crystal	symmetry	system	theory	remark	result	experimental value
SrPt₂BiP	I4mm	-	PET-OMat-S (machine-learned potential)	-	atomic volume 22.7 Å^3/atom	-
2H-WSe₂	P6₃/mmc	+2% equibiaxial strain in (0001)	MACE-MPA-0+D3(BJ) (machine-learned potential)	without LO-TO splitting	ω_max(Γ) 291 cm-1	unstrained WSe2 (P63/mmc): highest zone-centre phonon = 310 cm⁻¹ (resonant Raman scattering)
Pb₃ZrSn₂O₉	Pmm2	in the Pb₃ZrTi₂O₉ lattice	vdW-DF	-	theoretical band gap 1.67 eV	-
MgZn2O3	Imm2	+1% uniaxial strain along [010]	PBE	-	d_max from Mg to its first coordination shell 1.990 Å; mean lateral strain ε_lat -0.355 %	-
AlN	P-6m2	-	r2SCAN+rVV10	-	softest optical mode frequency at q = 0 (negative if unstable) -246.5 cm-1	-
In₅Sn	R32	-	WC	-	N(E) within ~0.2 eV of EF 0.475 states/eV per atom	-
Mn₃Fe₃Ni₂	P4mm	-	LDA	doubtful: it includes the strain energy of another functional's geometry	E_form 0.02 eV/atom	-
PdAl2Si2	P-3m1	-	LDA	-	atomic volume 16.6 Å^3/atom	-
Ti₂VCN₂	Imm2	-	PET-OMAD-S (machine-learned potential)	without LO-TO splitting	ω_max(Γ) 694 cm-1	-
LaYH₆O₆	P-6	(0001) plane strained biaxially by +2.4%, remaining dimensions unchanged	PBEsol	-	hole eff. mass (directional harmonic avg.) 1.021 m_e; E_strain 4.345 meV atom⁻¹; average in-plane stress (σxx + σyy)/2 (tensile > 0) 3.074 GPa	-
Pb2BiVO6	P4/mmm	at 6 GPa	PBEsol	not the ground state; doubtful	N(EF) 0.221 states/eV per atom	-
MoP	P4/nmm	-	PBEsol	-	E_form -0.60 eV/atom	-